Calculated properties

DFT (PBEsol) predicts that triclinic ordered BaTeSe0.5S0.5 (space group P1, no. 1) (-1.2% (001) biaxial strain) has an atomic volume of 34.7 Å^3/atom. DFT (PBEsol) predicts that orthorhombic W2Nb2VTaC6 (space group Amm2, no. 38) (remark: doubtful: the cell and its end members may not have kept one structure) has a mixing energy relative to TaNbWC3 and VNbWC3 in the I4mm structure of 5.272 meV per atom. DFT (PBEsol) predicts that rhombohedral CdSiF6 (space group R-3, no. 148) has a theoretical electronic band gap of 5.01 eV. r²SCAN-L predicts that CuGaI4 (space group I-4) (at 1 GPa) has an atomic volume of 34.5 Å^3/atom. Measurements on CuGaI4 (I-4) at ambient pressure find a volume of 35.91 Å³/atom (diffraction). PET-MAD-S 1.6+D3(BJ) (machine-learned potential) gives tetragonal ordered Mg0.5Zn0.5O (space group I4_1/amd, no. 141) (-2.25% (001) biaxial strain) an atomic volume of 9.2 Å^3/atom. TPSS predicts that orthorhombic SnO (space group Pca2_1, no. 29) (at 2 GPa) has a theoretical electronic band gap of 1.50 eV. As measured, SnO (P4/nmm) at ambient pressure has a band gap of 0.7 eV (indirect, optical absorption). r²SCAN-L predicts that tetragonal Ba2SeH2 (space group I4/mmm, no. 139) has an effective mass of electrons of 0.52 m0. r2SCAN meta-GGA gives trigonal MoTa3N2 (space group P3m1, no. 156) a formation enthalpy of -0.71 eV per atom. TPSS predicts that TaNb2W3 (space group P4/mmm) has a formation enthalpy of -0.07 eV per atom. r²SCAN+D3(BJ)+SOC predicts that SrMgAgSn2 (space group I-4m2) (+3% uniaxial strain along [001]) has an electronic density of states near the Fermi level (within about 0.2 eV) of 0.209 states/eV per atom, a ΔE vs. the undeformed cell of 6.309 meV per atom and a uniaxial normal stress (compression negative) of 2.539 GPa. r²SCAN+D3(BJ) predicts that tetragonal Sr2SiO4 (space group I4/mmm, no. 139) has an atomic volume of 11.9 Å^3/atom. DFT-LDA predicts that monoclinic ordered CdSiP0.5Sb0.5As (space group C2, no. 5) (uniaxial [010] strain of +1%) has a theoretical electronic band gap of 0.52 eV.